First-principles data

Formula & Space group & Case & Method & Result & expt. \\
\hline
ordered Mg$_{0.5}$Hg$_{0.5}$S & R3m & biaxial ε$_∥$ = +1.5% in (0001) ∥ {111}_cubic & PBEsol & theoretical widest gap near the Fermi level 0.641 eV; theoretical gap between filled and empty levels 0.641 eV & - \\
NbTaLi$_2$O$_6$ & R3 & - & PW91 & theoretical widest gap near the Fermi level 3.520 eV; theoretical gap between filled and empty levels 3.520 eV & - \\
B1 silver chloride & - & gold-on-silver substitution (Au$_{\mathrm{Ag}}$), 1 of 16 replaced & PBEsol & theoretical widest gap near the Fermi level 0.349 eV; theoretical gap between filled and empty levels 0.349 eV & undoped AgCl (Fm-3m): band gap 3.2 eV (298 K) \\
ZrPtS2Se2 & - & Cl substituting for Se (next to 1 Pt and 2 Zr) in a sheet, 8.33% Cl & HSE06 & theoretical widest gap near the Fermi level 0.761 eV; largest spin moment on one atom 0.153 μB & - \\
B$_2$AlAsSb$_2$ & P3m1 & phosphorus-on-arsenic substitution (P$_{\mathrm{As}}$), 1 of 4 replaced & PBEsol & theoretical widest gap near the Fermi level 0.559 eV; theoretical gap between filled and empty levels 0.559 eV & - \\
ScAlO3 & R3c & Mg substituting for Al, 1 in 8 & r²SCAN+rVV10 & theoretical widest gap near the Fermi level 5.306 eV; theoretical gap between filled and empty levels 0.000 eV & - \\
Mo4SSeTe6 & Pm & point defect Sb_Te (site 1 of 6), x_Sb = 16.7% & r²SCAN & theoretical widest gap near the Fermi level 0.360 eV; theoretical gap between filled and empty levels 0.000 eV & - \\
Al10Sb5PAs4 & P1 & neutral Al interstitial, 40-atom cell & WC & theoretical widest gap near the Fermi level 0.482 eV; theoretical gap between filled and empty levels 0.000 eV & - \\
ordered Hf$_{0.75}$Zr$_{0.25}$O$_2$ & Amm2 & - & HSE06@PBE & theoretical widest gap near the Fermi level 6.394 eV; theoretical gap between filled and empty levels 6.394 eV & - \\
ordered AlAs$_{0.5}$Sb$_{0.5}$ & C222 & neutral antimony-on-arsenic antisite (Sb$_{\mathrm{As}}$) (site 2 of 2), 24-site supercell & PBE & theoretical widest gap near the Fermi level 1.052 eV; theoretical gap between filled and empty levels 1.052 eV & - \\
HfSSe & P3m1 & - & PBE0@PBE & theoretical widest gap near the Fermi level 1.627 eV; theoretical gap between filled and empty levels 1.627 eV & - \\
ordered SnS$_{1.75}$Se$_{0.25}$ & Pm & - & r²SCAN+D3(BJ) & theoretical widest gap near the Fermi level 1.254 eV; theoretical gap between filled and empty levels 1.254 eV & - \\
Li$_2$NaKSe$_2$ & P4mm & phosphorus-on-selenium substitution (P$_{\mathrm{Se}}$) (site 1 of 2), 25% P-doped, under +1% (001) epitaxial strain & r²SCAN & theoretical widest gap near the Fermi level 2.006 eV; theoretical gap between filled and empty levels 0.000 eV & - \\
ordered Sn$_{1.5}$Ge$_{1.5}$N$_4$ & Imm2 & gallium-on-germanium substitution (Ga$_{\mathrm{Ge}}$) (4-fold site), 1 of 6 replaced & PBE & theoretical widest gap near the Fermi level 0.888 eV; theoretical gap between filled and empty levels 0.000 eV & - \\
ordered SnS$_{1.75}$Te$_{0.25}$ & R3m & neutral sulfur-on-tin antisite (S$_{\mathrm{Sn}}$) (next to 5 S and 1 Te), 24-site supercell & HSE06@PBE & theoretical widest gap near the Fermi level 0.902 eV; theoretical gap between filled and empty levels 0.902 eV & - \\
InPS$_4$ & I-4 & neutral sulfur-site vacancy (V$_{\mathrm{S}}$), 30-site supercell & PBE & theoretical widest gap near the Fermi level 2.070 eV; theoretical gap between filled and empty levels 2.070 eV & undoped InPS4 (I-4): band gap 3.44 eV \\
SnGe2SiO8 & Cmm2 & neutral O vacancy (next to 1 Ge, 1 O, 1 Si and 1 Sn), 24-atom cell & PBE & theoretical widest gap near the Fermi level 1.899 eV; theoretical gap between filled and empty levels 1.899 eV & - \\
Li5CuCl6 & P3m1 & Na substituting for Li (site 2 of 5), 1 in 15 & PBE & theoretical widest gap near the Fermi level 1.744 eV; theoretical gap between filled and empty levels 1.744 eV & - \\
tetragonal γ-lithium aluminate & - & sodium-on-lithium substitution (Na$_{\mathrm{Li}}$), 1 of 8 replaced & PBE & theoretical widest gap near the Fermi level 4.609 eV; theoretical gap between filled and empty levels 4.609 eV & - \\
ordered Mg$_{0.5}$Cd$_{0.5}$Se & P3m1 & phosphorus-on-selenium substitution (P$_{\mathrm{Se}}$) (next to 1 Cd and 3 Mg), 25% P-doped & PBEsol & theoretical widest gap near the Fermi level 0.981 eV; theoretical gap between filled and empty levels 0.000 eV & - \\
ordered Si$_{0.5}$Ge$_{0.5}$ & Amm2 & boron-on-silicon substitution (B$_{\mathrm{Si}}$) (next to 4 Ge), -1.2% equibiaxial strain in (100) ∥ cubic {110}, replacing 1 in every 16 & PBE & theoretical widest gap near the Fermi level 0.324 eV; theoretical gap between filled and empty levels 0.000 eV & Si0.5Ge0.5 (alloy, amorphous): optical gap 1.45 eV (film, hydrogenated a-Si,Ge:H, about 50 at.% Ge, glow discharge, Tauc plot) \\
ordered Ga$_{0.5}$Al$_{1.5}$O$_3$ & R3 & - & HSE06@PBE & theoretical widest gap near the Fermi level 6.665 eV; theoretical gap between filled and empty levels 6.665 eV & Ga0.5Al1.5O3 (alloy, R-3c): band gap 7.88 eV (film, XPS energy-loss onset) \\
ordered Ge$_{0.25}$Si$_{0.75}$ & C2/m & phosphorus-on-germanium substitution (P$_{\mathrm{Ge}}$), 12.5% P-doped & r²SCAN & theoretical widest gap near the Fermi level 0.719 eV; theoretical gap between filled and empty levels 0.000 eV & - \\
Sc$_2$YN$_3$ & P2/m & - & HSE03 & theoretical widest gap near the Fermi level 0.683 eV; theoretical gap between filled and empty levels 0.683 eV & - \\
GaAlAs2 & Cm & - & HSE06@PBE & theoretical widest gap near the Fermi level 1.845 eV; theoretical gap between filled and empty levels 1.845 eV & - \\
Bi$_4$LaMg$_4$Na & P2/m & tellurium-on-bismuth substitution (Te$_{\mathrm{Bi}}$) (next to 2 La, 4 Mg and 1 Na), 25% Te-doped & PBE & theoretical widest gap near the Fermi level 0.549 eV; theoretical gap between filled and empty levels 0.000 eV & - \\
MgZn3O4 & Pm-3m & - & PBE & theoretical widest gap near the Fermi level 1.040 eV; theoretical gap between filled and empty levels 1.040 eV & MgZn3O4 (alloy, P63mc): band gap 3.83 eV (film, optical absorption) \\
ordered Ge$_{0.5}$Si$_{0.5}$O$_2$ & P2$_1$ & nitrogen-on-oxygen substitution (N$_{\mathrm{O}}$) (site 1 of 4), 1 of 16 replaced & PBE & theoretical widest gap near the Fermi level 2.369 eV; theoretical gap between filled and empty levels 1.117 eV & - \\
MoWSe$_2$Te$_2$ & P-6m2 & niobium-on-tungsten substitution (Nb$_{\mathrm{W}}$), 1 of 4 replaced & rev-vdW-DF2 & theoretical widest gap near the Fermi level 0.415 eV; theoretical gap between filled and empty levels 0.000 eV & - \\
layered hexagonal AlN & P63/mmc & - & PBEsol & theoretical widest gap near the Fermi level 3.341 eV; theoretical gap between filled and empty levels 3.341 eV & AlN (hexagonal, P63mc): band gap 6.28 eV (0 K) \\
GaTlSSe & - & neutral selenium-site vacancy (V$_{\mathrm{Se}}$) in a sheet, 36-site supercell & HSE06@PBE & theoretical widest gap near the Fermi level 1.630 eV; theoretical gap between filled and empty levels 1.630 eV & - \\
ordered Hf$_{0.75}$Zr$_{0.25}$Se$_2$ & P2/m & phosphorus-on-selenium substitution (P$_{\mathrm{Se}}$) (site 2 of 4), 1 of 16 replaced & LDA & theoretical widest gap near the Fermi level 0.214 eV; theoretical gap between filled and empty levels 0.000 eV & - \\